First-principles data

At the PBEsol level, rhombohedral Cd2TiSnO6 (R3, No. 146) (under biaxial strain of -1.6% in the (0001) plane) shows a volume of 12.2 Å³/atom.

At the PBEsol level, orthorhombic Pd2GeSi (Pmn21, No. 31) shows a density of states within about 0.2 eV of the Fermi level of 0.251 states/eV per atom.

At the SCAN level, CsCl-type MgPd (Pm-3m, No. 221) (remark: doubtful) shows a mean Fermi velocity of 7.957 10⁵ m/s.

According to PET-OMat-S+D3(BJ) (machine-learned potential), hexagonal InGaSeTe (P-6m2, No. 187) (+1% biaxial strain in (0001), no Poisson relaxation) has a lowest optical phonon at the zone centre (negative if imaginary) of 16.11 cm⁻¹.

According to SevenNet-0 (machine-learned potential), orthorhombic TiV2NbO8 (Immm, No. 71) has a lowest optical phonon at the zone centre (negative if imaginary) of -362.5 cm⁻¹.

At the PBEsol level, hexagonal Co2Ti2SiGe (P-6m2, No. 187) (fixed Co2Ni2SiGe cell) shows a density of states within about 0.2 eV of the Fermi level of 1.013 states/eV per atom, a spin polarisation near the Fermi level of -1.23 % and a largest spin moment on one atom of 0.614 μB.

According to PBEsol, tetragonal Ba2ZrTiO6 (P4/mmm, No. 123) (+2% biaxial strain in (100), no Poisson relaxation) has an energy relative to the unstrained cell of 12.89 meV/atom and a mean in-plane stress, positive in tension of 7.404 GPa.

At the HSEsol level, trigonal In2PAs (P3m1, No. 156) shows a calculated band gap of 0.85 eV.

According to PBE+D3(BJ), SnGeS4 (P2/m) (+2.25% shear strain between [010] and [001]) has an energy relative to the unstrained cell of 1.708 meV/atom and a shear stress of 1.161 GPa.

According to LDA, monoclinic ScInN2 (C2/m, No. 12) (sheared by +2.25% between the [001] and [010] axes) has an energy relative to the unstrained cell of 2.186 meV/atom and a shear stress of 2.671 GPa.

According to optB88-vdW, hexagonal SbVSe4 (P-6m2, No. 187) (remark: doubtful: it includes the strain energy of another functional's geometry) has a formation energy of -0.24 eV/atom.

At the PBEsol level, trigonal LaYO3 (P3m1, No. 156) (under biaxial strain of -3.6% in the (0001) plane) (remark: doubtful) shows a shortest distance from Y to its first shell of neighbours of 2.164 Å and a longest distance from Y to its first shell of neighbours of 2.260 Å.

At the PBEsol level, MnCoPdNi (Pmm2) (+2.25% biaxial strain in the (100) plane) shows a lattice constant a of 2.600 Å, a lattice constant b of 3.640 Å, a lattice constant c of 5.320 Å, a density of 9.203 g/cm³, a mean distance to the nearest neighbour of 2.498 Å and a shortest distance from Ni to its first shell of neighbours of 2.514 Å.

At the PBEsol level, VNbO4 (Cmmm) (-3% uniaxial strain along [100]) shows a lattice constant a of 6.371 Å, a lattice constant b of 6.623 Å, a lattice constant c of 3.017 Å, a density of 5.422 g/cm³, a mean distance to the nearest neighbour of 1.959 Å and a shortest distance from O to its first shell of neighbours of 1.946 Å.

At the PBEsol level, orthorhombic In2Al3P5 (Imm2, No. 44) shows a calculated smallest direct gap of 1.163 eV.

At the r2SCAN level, tetragonal VFeN2 (P-4m2, No. 115) (under uniaxial strain of -2% in the [100] direction) shows a density of states within about 0.2 eV of the Fermi level of 0.723 states/eV per atom, a mean Fermi velocity of 2.386 10⁵ m/s, a spin polarisation near the Fermi level of -32.41 % and a largest spin moment on one atom of 2.421 μB.

At the rev-vdW-DF2 level, CsSnBrI2 perovskite (P4/mmm, No. 123) (under biaxial strain of +1.5% in the (001) plane) shows a mean in-plane stress, positive in tension of 0.613 GPa.

According to PET-OMat-S (machine-learned potential), 2H-SiC (P63mc, No. 186) (under biaxial strain of +1.5% in the (0001) plane) has a lowest optical phonon at the zone centre (negative if imaginary) of 258.0 cm⁻¹.

At the LDA level, VNbC2 (R-3m) shows a formation energy of -0.58 eV/atom.

According to PET-OMAD-S (machine-learned potential), monoclinic MgZnO2 (Cm, No. 8) (under uniaxial strain of +0.75% in the [100] direction) has an energy relative to the unstrained cell of 0.234 meV/atom and a uniaxial stress, positive in tension of 0.855 GPa.

At the rev-vdW-DF2 level, an isolated sheet of Ge2SSe shows an ionization potential of 4.84 eV.

At the PBE level, monoclinic WNb3Si4 (Pm, No. 6) shows a density of 7.807 g/cm³, a mean distance to the nearest neighbour of 2.539 Å, a lattice constant a of 4.929 Å, a lattice constant b of 3.983 Å, a lattice constant c of 6.229 Å and a β of the conventional cell of 90.82 °.

At the r2SCAN level, trigonal Cu2GaAlO4 (P-3m1, No. 164) (+3% biaxial strain in (0001), no Poisson relaxation) shows an energy relative to the unstrained cell of 20.34 meV/atom and a mean in-plane stress, positive in tension of 9.796 GPa.

According to PBE, tetragonal Co4NiAl5 (P4/m, No. 83) has a magnetic moment of 0.11 μB/atom.

At the PBEsol level, cubic ZnS (sheared by +2.4% between the [001] and [110] axes) shows an energy relative to the unstrained cell of 1.669 meV/atom and a shear stress of 1.164 GPa.

At the MACE-MPA-0 (machine-learned potential) level, trigonal CuGaOSe (P3m1, No. 156) shows a formation energy of -0.68 eV/atom.

According to r²SCANh, monoclinic SnZrGe2Si2N8 (Pm, No. 6) (under biaxial strain of -1.5% in the (010) plane) has a calculated smallest direct gap of 3.094 eV.

Experiment gives HgI (I4/mmm) a volume of 35.39 Å³/atom (diffraction). At the rev-vdW-DF2 level, cubic HgI (F-43m, No. 216) shows a volume of 46.8 Å³/atom.

According to PBEsol, KFeSSe (Cc) (remark: not the ground state) has a density of states within about 0.2 eV of the Fermi level of 0.468 states/eV per atom, a spin polarisation near the Fermi level of 36.56 % and a largest spin moment on one atom of 2.248 μB.

According to PBE+D3(BJ), a sheet of In6Se5S (-2% uniaxial strain along a shortest lattice vector) has an electron effective mass of 0.19 m_e.

At the PET-OMat-S (machine-learned potential) level, tetragonal Fe2CoNi (P4/mmm, No. 123) (under biaxial strain of -2.25% in the (001) plane) shows an energy relative to the unstrained cell of 5.558 meV/atom and a mean in-plane stress, positive in tension of -2.723 GPa.

According to PBE, trigonal K3LiCr2O8 (P-3m1, No. 164) (remark: doubtful) has a hole mass (harmonic mean over directions) of 3.661 m_e.